Simulation summary

formula & space group & case & functional & remark & result & experimental value \\
\hline
4Hb-TaSe2 & P63/mmc & -2.4% uniaxial strain along [11-20] & r2SCAN+D3(BJ) & - & density of states within about 0.4 eV of the Fermi level 0.520 states/eV per atom; energy relative to the unstrained cell 6.221 meV/atom; uniaxial stress, positive in tension -3.636 GPa & - \\
monoclinic C$_{16}$H$_6$S$_6$ & C2/c & at a pressure of 1.5 GPa & EV93 & - & hole mass (harmonic mean over directions) 1.265 m_e & - \\
trigonal Rh$_2$S$_6$Sr & P$\bar{3}$1m & - & DFT-r2SCAN & - & lowest optical phonon at the zone centre (negative if imaginary) -77.46 cm⁻¹ & - \\
monoclinic CH$_5$NO$_2$ & Pc & - & HSE06+BSE & - & binding energy of the lowest direct exciton 3.834 eV; energy of the lowest bright exciton 5.564 eV; refractive index at 589 nm with excitons 1.595 & - \\
orthorhombic Mg$_6$Pb$_2$SSe$_4$Te$_3$ & Fmm2 & biaxial ε$_∥$ = -3%, (001) plane & CHGNet 0.3.0 (machine-learned potential) & - & volume 31.3 Å³ per atom & - \\
Cd2SeTe & P3m1 & - & AFQMC & - & cohesive energy 2.432 eV/atom & - \\
trigonal Ba$_2$GeTe$_3$ & P$\bar{3}$m1 & in the Ba$_2$SnTe$_3$ lattice & DFT (LDA) & - & bulk modulus 36 GPa & - \\
rock-salt tantalum(IV) carbide & Fm$\bar{3}$m & biaxial ε$_∥$ = -2.4%, (111) plane & rVV10 & - & density of states within about 0.2 eV of the Fermi level 0.310 states/eV per atom; mean Fermi velocity 9.579 10⁵ m/s; energy relative to the unstrained cell 26.51 meV/atom; mean in-plane stress, positive in tension -15.71 GPa & - \\
rhombohedral AuIn$_4$Ni$_2$ & R$\bar{3}$m & - & SevenNet-l3i5 (machine-learned potential) & - & formation energy -0.14 eV per atom & - \\
trigonal Cu$_6$MnSc$_4$Ti & P$\bar{3}$m1 & - & BEEF-vdW & doubtful & net magnetic moment 0.10 μB per atom & - \\
monoclinic CGa$_3$NP$_2$Si & Pm & - & DFT-HSE06 & - & calculated band gap 1.27 eV & - \\
Li2YScS4 & P2/m & on the lattice of Li2YScSe4 & DFT-r2SCAN & - & bulk modulus 30 GPa & - \\
triclinic C$_6$H$_6$N$_2$O$_2$Te & P$\bar{1}$ & (001) plane strained biaxially by +2%, remaining dimensions unchanged & HSE06+D3(BJ) & - & calculated smallest direct gap 3.115 eV; hole mass (harmonic mean over directions) 2.309 m_e & - \\
NbRu3O8 & C2/m & at 10 GPa & SCAN & - & density of states within about 0.4 eV of the Fermi level 0.595 states/eV per atom & - \\
monoclinic AsS$_3$Sc$_3$ & Cm & - & DFT-HSE06 & - & formation energy -1.58 eV per atom & - \\
monoclinic Fe$_2$N$_3$NaPb$_2$ & C2/c & - & DFT-r2SCAN & - & mean distance from the Pb site to its 5 nearest neighbours 2.719 Å & - \\
orthorhombic Fe$_2$NbP$_2$Zr & Pmn2$_1$ & shear strain of +1.5% between the [001] and [010] directions & mTASK & - & calculated band gap 0.00 eV & - \\
monoclinic CdPbSe$_3$Sn$_2$Te & C2 & - & DFT-HSE06 & doubtful: it includes the strain energy of another functional's geometry & formation energy -0.45 eV per atom & - \\
CdI2-type SiS2 & P-3m1 & - & r2SCAN+D3(BJ) & - & volume 18.0 Å³ per atom & SiS2 (I-42d): volume 21.34 Å³/atom (diffraction) \\
tetragonal Al$_5$Co$_2$Ta & I4/mmm & at a pressure of 6 GPa & DFT (LDA) & - & calculated band gap 0.00 eV & - \\
Li2BaAsP & I4mm & - & PET-MAD-S 1.6 (machine-learned potential) & - & bulk modulus 43 GPa & - \\
OsSnPb & Ima2 & - & v2-sregTM & - & calculated band gap 0.00 eV & - \\
tetragonal Ru$_5$Si$_4$Zr & P4/mmm & - & HISS & - & volume 13.0 Å³ per atom & - \\
triclinic AlIn$_2$Se$_3$ & P1 & under uniaxial strain of +3.6% in the [010] direction, other dimensions fixed & HSE06+D3 & - & mean distance to the nearest neighbour 2.505 Å; shortest distance from Al to its first shell of neighbours 2.421 Å; longest distance from Al to its first shell of neighbours 2.698 Å & - \\